DFT results

Q: What does DFT (PBEsol) give for Cu₂RhI₆ [R3̄, No. 148]?
A: The electronic DOS in a window of about ±0.2 eV centered on the Fermi energy is 1.110 states/eV per atom.

Q: What does DFT (PBEsol) give for AgAu7CuSn2 [Cm] (-0.75% uniaxial strain along [100])?
A: The mean atomic volume is 18.2 Å3/atom.

Task: estimate the DFT (r2SCAN) result for theta-Al2Cu [I4/mcm] (-2.25% uniaxial strain along [100], other dimensions held).
Answer: mean nearest-neighbour distance 2.488 Å, minimum first-shell distance around Cu 2.406 Å and d_max from Cu to its first coordination shell 2.534 Å

Q: What does HSE06+D3 give for ZrTiSe₂H₂Br₂ [R3m, No. 160] ((0001)-plane biaxial strain: -1.5%)?
A: The mean atomic volume is 17.5 Å3/atom.

Task: estimate the r2SCAN+D3(BJ) result for C2H6Cl5TaTe [Cmc21] (at 3 GPa).
Answer: mean atomic volume 15.0 Å3/atom
Experiment gives C2H6Cl5TaTe (Cmc21) at ambient pressure a volume of 17.25 Å³/atom (100 K, diffraction).

Task: estimate the MS-B86bl result for HfTiN₂O [I4mm, No. 107].
Answer: directional harmonic mean hole mass ⟨1/m_h*⟩⁻¹ 0.541 m₀

Q: What does vdW-DF3-opt2 give for CdSnO2 [Imma]?
A: The computed E_g (direct) is 0.917 eV.

Task: estimate the GW (G₀W₀@HSE06) result for NaScS₂ [R3̄m, No. 166] (-1.5% strain applied along the [112̄0] axis).
Answer: computed energy gap 3.49 eV